| formula | symmetry | system | functional | remark | net moment [μB per atom] | experiment |
|---|---|---|---|---|---|---|
| Sn2Mn3S3Se2 | R3m | - | DFT (r2SCAN) | - | 1.4 | - |
| C26H12Br4FeO2S12 | C2/c, monoclinic | - | r2SCAN+D3(BJ) | - | 0.1 | - |
| Mn5Ba5O13 | P4/m, tetragonal | at the lattice parameters of Sr5Mn5O13 | DFT-PBEsol | - | 0.8 | - |
| TaTiO4 | I-4m2, tetragonal | (001) biaxial strain, ε = +1.6% | LAK | - | 0.1 | - |
| RhCuF6 | P-31c, trigonal | - | DFT-PBEsol | - | 0.2 | - |
| cubic Laves phase Al2Pu | - | - | rev-vdW-DF2 | not the ground state | 1.8 | - |
| HoGa2 | Fd-3m | - | WC | - | 1.2 | - |
| Cu4MnS5 | I-4, tetragonal | - | BEEF-vdW | doubtful: the smearing may have much effect on the result | 0.1 | - |
| CrVW3N5 | R3m, rhombohedral | - | MS0 | not the ground state | 0.5 | - |
| Fe7Rh | Fm-3m, cubic | - | DFT (LDA) | - | 2.1 | - |
| PtCo2Mo | I4/mmm, tetragonal | P = 5 GPa | DFT-PBEsol | - | 0.0 | - |
| ZnAuNi2 | P4/mmm, tetragonal | - | DFT-PBEsol | - | 0.1 | - |
| Mn2NbZrGe2 | P4mm, tetragonal | - | v2-sregTM | - | 0.7 | - |
| URhAl | P-62m | +2.25% uniaxial strain along [0001], other dimensions held | DFT (r2SCAN) | - | 0.8 | unstrained URhAl (P-62m): saturation moment per atom 0.35 μB (single crystal, 2 K, SQUID magnetometry) |
| Co4NiGe2 | R-3m, rhombohedral | (0001) biaxial strain, ε = +1.5% | HISS | - | 1.1 | - |
| Pd2NpSi2 | I4/mmm, tetragonal | (110) biaxial strain, ε = +2.4% | r2SCAN-L | not the ground state | 0.8 | - |